Computed values

Nb<sub>3</sub>TaVN<sub>5</sub> (Cm)
functional: DFT (r2SCAN)
lattice parameter along the a axis: 7.593 Å
unit cell dimension b: 2.920 Å
unit-cell parameter c: 9.880 Å
density: 9.239 g cm⁻³
mean nearest-neighbour (NN) spacing: 2.165 Å
conventional-cell β: 107.7 °

Pb<sub>3</sub>SnSe<sub>2</sub>Te<sub>2</sub> (P4/mmm)
functional: DFT (r2SCAN)
lattice parameter along the a axis: 4.463 Å
unit-cell parameter c: 12.71 Å
density: 7.565 g cm⁻³
mean nearest-neighbour (NN) spacing: 3.143 Å
d<sub>min</sub>(Te–first shell): 3.156 Å
longest Te bond length in the first coordination shell: 3.189 Å

Hf3Ti2S5Se5 (Cm)
functional: r²SCAN+D3(BJ)
lattice parameter along the a axis: 13.70 Å
unit cell dimension b: 3.612 Å
unit-cell parameter c: 13.79 Å
density: 5.776 g cm⁻³
mean nearest-neighbour (NN) spacing: 2.509 Å
conventional-cell β: 91.86 °

SnNb2O6 (C2/c)
functional: DFT (r2SCAN)
lattice parameter along the a axis: 17.18 Å
unit cell dimension b: 4.889 Å
unit-cell parameter c: 5.586 Å
density: 5.673 g cm⁻³
mean nearest-neighbour (NN) spacing: 1.911 Å
conventional-cell β: 91.40 °
measured: SnNb2O6 (C2/c): a = 17.12 Å (film, 20 nm, X-ray diffraction, on the paper's own axes)

PtPdHgIn (Pmmm), at 4 GPa
functional: DFT (r2SCAN)
lattice parameter along the a axis: 3.777 Å
unit cell dimension b: 4.242 Å
unit-cell parameter c: 4.290 Å
density: 14.90 g cm⁻³
mean nearest-neighbour (NN) spacing: 2.840 Å
d<sub>min</sub>(Pt–first shell): 2.840 Å

Hf<sub>2</sub>TiSiO<sub>8</sub> (Cmm2), ε<sub>biax</sub> = -2% in the (001) plane
functional: DFT-PBEsol
lattice parameter along the a axis: 6.349 Å
unit cell dimension b: 6.400 Å
unit-cell parameter c: 6.124 Å
density: 7.487 g cm⁻³
mean nearest-neighbour (NN) spacing: 1.876 Å
d<sub>min</sub>(O–first shell): 1.792 Å

CrCoPt<sub>2</sub> (P4/mmm), ε<sub>biax</sub> = +1.5% in the (001) plane
functional: DFT-PBEsol
remark: doubtful
lattice parameter along the a axis: 3.846 Å
unit-cell parameter c: 3.632 Å
density: 15.49 g cm⁻³
mean nearest-neighbour (NN) spacing: 2.645 Å
d<sub>min</sub>(Pt–first shell): 2.645 Å
longest Pt bond length in the first coordination shell: 2.719 Å
measured: unstrained CrCoPt2 (P4/mmm): a = 3.819, c = 3.746 Å (diffraction)

HfZr<sub>2</sub>S<sub>3</sub>Se<sub>3</sub> (Cm), ε<sub>biax</sub> = +1.6% in the (001) plane
functional: r²SCAN+D3(BJ)
lattice parameter along the a axis: 19.59 Å
unit cell dimension b: 3.775 Å
unit-cell parameter c: 5.972 Å
density: 5.220 g cm⁻³
mean nearest-neighbour (NN) spacing: 2.601 Å
d<sub>min</sub>(Zr–first shell): 2.572 Å

Ba<sub>2</sub>IrCuAl<sub>4</sub> (Amm2), ε<sub>biax</sub> = +2.4% in the (100) plane
functional: DFT (r2SCAN)
lattice parameter along the a axis: 7.198 Å
unit cell dimension b: 4.336 Å
unit-cell parameter c: 12.64 Å
density: 5.372 g cm⁻³
mean nearest-neighbour (NN) spacing: 2.711 Å
d<sub>min</sub>(Ir–first shell): 2.524 Å

Zr6Ge2N (P-31m), +2% biaxial strain in the (11-20) plane
functional: DFT (r2SCAN)
lattice parameter along the a axis: 6.321 Å
unit-cell parameter c: 5.551 Å
density: 6.236 g cm⁻³
mean nearest-neighbour (NN) spacing: 2.419 Å
d<sub>min</sub>(N–first shell): 2.356 Å
longest N bond length in the first coordination shell: 2.357 Å

Ge (P4<sub>3</sub>2<sub>1</sub>2)
functional: hybrid DFT (HSE06)
lattice parameter along the a axis: 5.937 Å
unit-cell parameter c: 7.052 Å
density: 5.822 g cm⁻³
mean nearest-neighbour (NN) spacing: 2.482 Å
d<sub>min</sub>(Ge–first shell): 2.482 Å
longest Ge bond length in the first coordination shell: 2.510 Å
measured: a = 5.93, c = 6.98 Å (γ, tP12, metastable, decompressed from β-Ge), density = 5880 kg/m³ (γ, tP12, metastable, decompressed from high pressure)

SnMoS4 (Pmma)
functional: DFT-PBEsol
remark: doubtful: the cell's symmetry or starting geometry may have kept it from a lower structure
lattice parameter along the a axis: 10.54 Å
unit cell dimension b: 3.366 Å
unit-cell parameter c: 6.527 Å
density: 4.916 g cm⁻³
mean nearest-neighbour (NN) spacing: 2.424 Å

RbTiBr<sub>3</sub> (P6<sub>3</sub>/mmc), ε<sub>biax</sub> = -1.6% in the (11-20) plane
functional: DFT-PBEsol
lattice parameter along the a axis: 7.498 Å
unit-cell parameter c: 5.683 Å
density: 4.413 g cm⁻³
mean nearest-neighbour (NN) spacing: 2.807 Å
d<sub>min</sub>(Rb–first shell): 3.541 Å
longest Rb bond length in the first coordination shell: 3.833 Å
measured: unstrained RbTiBr3 (P63/mmc): a = 7.527, c = 6.316 Å (experimental cell quoted from ICSD 154257)

TiPd<sub>2</sub>Ag<sub>4</sub> (C2/m), under uniaxial strain of -1% in the [010] direction
functional: DFT (r2SCAN)
lattice parameter along the a axis: 9.602 Å
unit cell dimension b: 3.689 Å
unit-cell parameter c: 6.501 Å
density: 10.05 g cm⁻³
mean nearest-neighbour (NN) spacing: 2.711 Å
d<sub>min</sub>(Pd–first shell): 2.642 Å

CsRbK<sub>2</sub>Sr<sub>4</sub>Bi<sub>4</sub> (I4mm)
functional: DFT (r2SCAN)
lattice parameter along the a axis: 8.116 Å
unit-cell parameter c: 17.43 Å
density: 4.289 g cm⁻³
mean nearest-neighbour (NN) spacing: 3.474 Å
d<sub>min</sub>(K–first shell): 3.638 Å
longest K bond length in the first coordination shell: 3.638 Å

cubic ZnO<sub>2</sub>, under uniaxial strain of -1.5% in the [111] direction
functional: hybrid DFT (HSE06)
lattice parameter along the a axis: 4.887 Å
density: 5.544 g cm⁻³
mean nearest-neighbour (NN) spacing: 1.674 Å
d<sub>min</sub>(Zn–first shell): 2.105 Å
longest Zn bond length in the first coordination shell: 2.114 Å
mean transverse normal strain: 0.449 %
measured: unstrained ZnO2 (cubic, Pa-3): a = 4.871 Å (X-ray diffraction), density = 5.6 g/cm³ (X-ray density, Z = 4)